Compound  Symmetry  System  Functional  Remark  Volume [Å³/atom]  expt.
NbRuCo2  P4/mmm  -  DFT-PBEsol  -  12.5  -
TaRh2Al  P4/mmm  -  DFT (LDA)  -  14.0  -
InGa3As2Sb2  Amm2  pressurized to 2 GPa  DFT-PBEsol  -  26.1  -
In4GaP2Sb3  R3m  +1.6% isotropic strain within the (0001) plane  vdW-DF-cx  -  31.2  -
In2PdNi  P4/mmm  -  PET-OMat-S (machine-learned potential)  -  17.0  -
ordered YHg0.75Zn0.25  P4/mmm  pressurized to 8 GPa  DFT-PBEsol  -  21.8  -
BaSrPdGa  R3m  -  DFT (LDA)  -  33.3  -
NiSe6Br2  P-1  -  r²SCAN+rVV10  -  26.0  -
WN2  Fd-3m  +3.6% biaxial strain in the (001) plane  DFT-PBEsol  -  26.2  unstrained WN2 (R-3m): volume 13.18 Å³/atom (diffraction)
AlInGa2N2As2  Pm  +3% isotropic strain within the (001) plane  hybrid DFT (HSE06)  -  17.9  -
MgBiS2Br  C2/m  -  PET-MAD-S 1.6 (machine-learned potential)  -  24.1  -
Be2Mg3Se5  R3m  -  rev-vdW-DF2  -  22.6  -
Ga2AlNP2  P3m1  -  DFT-PBEsol  -  17.1  -
Pd2In3  P-3m1  +2% uniaxial deformation along [11-20]  PET-OMat-S (machine-learned potential)  -  21.0  -
Cu3AsTe4  I-42m  -  HSE12s  -  26.9  -
YSc4InN6  Pmmm  -  DFT-PBEsol  -  11.9  -
Ti3Mo3IrCu  R3  -  hybrid DFT (HSE06)  -  15.0  -
2Ha-tantalum(IV) selenide  -  -1.6% uniaxial deformation along [1-100]  HSE06+D3(BJ)  -  20.5  unstrained TaSe2 (P63/mmc): volume 21.58 Å³/atom (diffraction)
TiWRu6  P4/mmm  -  PET-OMAD-S (machine-learned potential)  -  13.8  -
Sr6Bi3IBr2  C2/m  +3% isotropic strain within the (001) plane  DFT (r2SCAN)  -  40.3  -
Mg2CdZnSe4  Amm2  -  DFT (r2SCAN)  -  26.0  -
Sr2MnSeO6  I4/m  -  hybrid DFT (HSE06)  not the ground state  11.7  -
LiHg2AlSe4  I-4  +2% isotropic strain within the (110) plane  PET-MAD-S 1.6+D3(BJ) (machine-learned potential)  -  26.2  -
Zr3GeO8  Pmmm  -  PBEsol+U  -  12.0  Zr3GeO8 (I-42m): volume 10.91 Å³/atom (diffraction)